Computed values

Q: What does rigid-ion Morse (force field) give for Ba2ZrTiO6 (P4/mmm) (at 12 GPa)?
A: The volume is 13.0 Å³ per atom.

Q: What does PBEsol give for NiFe intermetallic (P-6m2, no. 187)?
A: The density of states within about 0.2 eV of the Fermi level is 0.929 states/eV per atom, the mean Fermi velocity is 3.162 10⁵ m/s, the spin polarisation near the Fermi level is -44.27 % and the largest spin moment on one atom is 2.376 μB.
In the lab, Fe0.5Ni0.5 (alloy, Fm-3m) shows an ordered moment of 2.6 μB (for Fe, neutron diffraction and magnetometry).

Task: estimate the SevenNet-l3i5 (machine-learned potential) result for θ-CuGa<sub>2</sub>.
Answer: volume 16.8 Å³ per atom
Experiment gives CuGa2 (P4/mmm) a volume of 15.59 Å³/atom (diffraction).

Q: What does rigid-ion Morse (force field) give for ordered Ge<sub>0.25</sub>Si<sub>0.75</sub>O<sub>2</sub> (C2/m, no. 12) (at p = 4 GPa)?
A: The volume is 8.5 Å³ per atom.